DFT (r2SCAN) run on CuIr7 [Fm-3m] finished: density of electronic states g(E) within roughly 0.2 eV on either side of the Fermi level = 1.280 states/eV per atom
DFT-LDA run on FeAu2In [Pmmm] finished: formation energy per atom = 0.1 eV per atom
hybrid DFT (HSE06) run on BaSrScFeO6 [F-43m] (remark: doubtful: it includes the strain energy of another functional's geometry) finished: formation energy per atom = -2.5 eV per atom
DFT (r2SCAN) run on alpha2-trititanium aluminide, -2.4% (10-10) biaxial strain finished: c-axis length = 4.519 angstrom, mass density = 4.402 g/cm³, mean nearest-neighbor separation = 2.773 angstrom, shortest Al–X distance (X in the first shell) = 2.765 angstrom, maximum distance from Al to its first-shell neighbors = 2.918 angstrom, (10-10) out-of-plane strain = 2.041 %; vs experimental value: unstrained Ti3Al (α2 (DO19), P63/mmc): a = 5.775, c = 4.638 Å; unstrained Ti3Al (α2, D0_19, P63/mmc): density = 4.183 g/cm³
DFT (PBEsol) run on ZrMn2Cd3 [P4/mmm] finished: computed band gap Eg = 0.0 eV
HISS run on SrNi3B [Imma] finished: computed band gap Eg = 0.0 eV
WC run on hexagonal vanadium diboride finished: volume per atom = 8 Å³ per atom; vs experimental value: volume = 7.93 Å³/atom (295 K, diffraction)
DFT-LDA run on CdCoAl4O8 [F-43m] (remark: doubtful: it includes the strain energy of another functional's geometry) finished: formation energy per atom = -2.8 eV per atom
hybrid DFT (HSE06) run on Pb2WTiO6 [C2/m] finished: incompressibility = 200 GPa
DFT (r2SCAN) run on FePO [P2_1/c] finished: ⟨dNN⟩ (O site, 4-fold coordination) = 2.003 angstrom
DFT (PBEsol) run on Au2Ni3B2 [C2/m] finished: formation energy per atom = -0.1 eV per atom
MACE-MPA-0 (machine-learned potential) run on Ba3Au2Zn2P4 [P-3m1] finished: modulus of rigidity (Hill average) = 31.02 GPa, E_Hill = 79.43 GPa, c11 = 107.2 GPa, c12 = 38.25 GPa, c13 = 39.93 GPa, c33 = 92.68 GPa
DFT (r2SCAN) run on BaPbNCl [Pmm2], at 1.5 GPa finished: maximum distance from Pb to its first-shell neighbors = 2.312 angstrom, ΔV/V0 = -3.848 %
DFT (r2SCAN) run on ordered CdSe0.8Te0.2 [I4/mmm] finished: density of electronic states g(E) within roughly 0.2 eV on either side of the Fermi level = 0.139 states/eV per atom
hybrid DFT (HSE06) run on ordered AgCuAl0.5In0.5GaSe2Te2 [C2] finished: computed band gap Eg = 1.2 eV
DFT (r2SCAN) run on Ba4Co [Fdd2] finished: mass density = 4.025 g/cm³, mean nearest-neighbor separation = 2.892 angstrom, a-axis lattice constant = 14.71 angstrom, b-axis lattice constant = 15.11 angstrom, c-axis length = 9.029 angstrom, ⟨dNN⟩ (Co site, 6-fold coordination) = 3.047 angstrom
hybrid DFT (HSE06) run on MnIr2Ge [Fm-3m] finished: density of electronic states g(E) within roughly 0.2 eV on either side of the Fermi level = 0.233 states/eV per atom, spin polarization P close to the Fermi level = 95.60 %, largest local spin magnetic moment μ_spin = 4.070 μ_B
PET-OMat-S (machine-learned potential) run on GaSiP [R3m] finished: c44 = 45.64 GPa, Poisson's ratio (Hill) = 0.230, theoretical Vickers hardness (Hv, empirical model) = 7.962 GPa, longitudinal sound speed in the polycrystalline material = 6.609 km/s, transverse elastic wave velocity in the polycrystal = 3.916 km/s, Debye temperature ΘD from the average sound velocity = 470.1 K
r2SCAN+rVV10 run on NbW2MoTe8 [P3m1] finished: a-axis lattice constant = 3.575 angstrom, c-axis length = 28.27 angstrom, mass density = 8.370 g/cm³, mean nearest-neighbor separation = 2.741 angstrom
BLYP run on HfIr5Al4 [P4/mmm], uniaxial [001] strain of +1.5% finished: density of electronic states g(E) within roughly 0.2 eV on either side of the Fermi level = 0.222 states/eV per atom
HISS run on ordered Sn0.5Ge0.5Se0.5Te0.5 [R3m] finished: computed band gap Eg = 0.4 eV
DFT (r2SCAN) run on KNbSe2 [P63/mmc] finished: modulus of rigidity (Hill average) = 40.88 GPa, E_Hill = 101.0 GPa, c11 = 117.4 GPa, c12 = 41.10 GPa, c13 = 30.22 GPa
DFT (PBEsol) run on YbAg2P2 [P-3m1], fixed YbZn2P2 cell finished: density of electronic states g(E) within roughly 0.2 eV on either side of the Fermi level = 0.847 states/eV per atom, modulus of rigidity (Hill average) = 42.02 GPa, E_Hill = 112.0 GPa, c11 = 169.1 GPa, c12 = 88.13 GPa, c13 = 86.43 GPa
DFT (r2SCAN) run on delta-SnAu [P63/mmc] finished: volume per atom = 23 Å³ per atom; vs experimental value: volume = 22.35 Å³/atom (diffraction)
MS1 run on ordered W0.375Mo0.625 [Imm2] finished: density of electronic states g(E) within roughly 0.2 eV on either side of the Fermi level = 0.505 states/eV per atom
SevenNet-l3i5 (machine-learned potential) run on Co7Ni2Cu [P3m1] finished: lowest ω_opt(Γ) (< 0 if imaginary) = 39.12 cm-1
PET-OMat-S (machine-learned potential) run on In3Al2Ga2Sb2As5 [Cm] finished: incompressibility = 50 GPa
OFR2 run on Cr2PdTe6 [P-31m], external pressure of 4 GPa finished: volume per atom = 23 Å³ per atom
GW (G0W0@r2SCAN) run on Y2InGaAl3As7 [Cm] finished: computed band gap Eg = 1.8 eV
SG4 run on Ba4CoNi3Ga8 [Cm] finished: computed band gap Eg = 0.0 eV
PBEsol+SOC run on SrIrCo [Imma] finished: density of electronic states g(E) within roughly 0.2 eV on either side of the Fermi level = 1.266 states/eV per atom, largest local spin magnetic moment μ_spin = 1.462 μ_B, maximum on-site orbital magnetic moment (absolute value) = 0.180 μ_B
DFT (PBEsol) run on Hf5Mo4Fe [P4/mmm] finished: density of electronic states g(E) within roughly 0.2 eV on either side of the Fermi level = 1.354 states/eV per atom